Computed values

crystal, symmetry, case, theory, volume per atom [Å^3/atom], observed
Pb2 S1 Te3 Zn2, C2/m, -, r²SCAN, 31.2, -
Hf1 In6 Zr1, P4/mmm, -, PET-MAD-S 1.6 (machine-learned potential), 22.1, -
Ga2 P1 Sb1, Pmc21, -, PET-OMAD-S+D3(BJ) (machine-learned potential), 23.1, -
F8 Mg1 O2 V2, C2/m, (001)-plane biaxial strain: -2%, PET-OMAD-S+D3(BJ) (machine-learned potential), 13.6, -
Pb6ZnSTe6, R3m, -, GFN1-xTB (tight binding), 28.2, -
MnPdCo3Ni3, Amm2, -, PET-OMat-S (machine-learned potential), 11.7, -
Mg3 Pb3 S2 Se4, P-3m1, -, LDA, 23.2, -
NiPtSi2, Pmc21, -, vdW-DF-C09, 13.6, -
Au3 Hf1 Na1 Te4, P-43m, -, MS2, 30.1, -
Ir3AgCu4, Cm, +1% biaxial strain in the (001) plane, GGA-PBEsol, 13.4, -
Ag1 Au1 Cl5 F1 K2, Fmm2, -, PBEsol+D3, 24.8, -
Gd1 H1 S1, P4/nmm, at 6 GPa, GGA-PBEsol, 14.3, -
Ir7 Ni3, C2/m, -, GGA-PBEsol, 13.1, -
C8H6N2O2S4, P-1, -, rVV10, 12.2, "volume = 12.81 Å³/atom (298 K, diffraction)"
Al4 Mg1 Pd5, P4/mmm, (100)-plane biaxial strain: -3%, GGA-PBEsol, 14.2, -
Bi1 Fe2 Pd9, P4/mmm, -, r²SCAN, 15.4, -
Ba2 Ir1 O6 Pd1, Fm-3m, -, CHGNet 0.3.0 (machine-learned potential), 14.6, -
Cu2 Mo5 Ru1, P-6m2, -, GGA-PBEsol, 14.4, -
Cd1 Hg1 Se1 Te1, P4/nmm, -, r²SCAN, 26.3, -
Co10 Mo1 Nb1, R-3, -, SevenNet-l3i5 (machine-learned potential), 11.7, -
Si2SSe3, C2/m, C2/m order with 50% unlike pairs, rVV10, 27.3, -
Pt1 Rh2 Sc3, P4/mmm, (001)-plane biaxial strain: -3%, PET-OMAD-S (machine-learned potential), 16.2, -
BaMnSb2O8, C2/m, spins parallel, GGA-PBEsol, 14.9, -
Fe1 Nb2 Ni9, P4/mmm, -, r²SCAN, 11.7, -
Ti3TaNb2GeSi2, Cm, -, GGA-PBEsol, 15.7, -
Al3 Ta2 Ti2, R-3m, -, r2SCAN+SOC, 16.4, -
Al4 As1 N2 P1, R3m, -, GGA-PBEsol, 15.4, -
Ac1 Ag1 O6 S1, P312, -, r²SCAN, 13.2, -
Ag4 Ba1 Sb2, R-3m, -, PET-MAD-S 1.6 (machine-learned potential), 24.8, -
Mo5 Nb2, C2/m, (001)-plane biaxial strain: +1.5%, PET-OMAD-S (machine-learned potential), 16.1, -
Hf4 Nb1 Se6 Te6 W1, P1, -, r2SCAN+rVV10, 26.9, -
O5 Pb1 Sr4, I4/mmm, -, r²SCAN, 17.4, -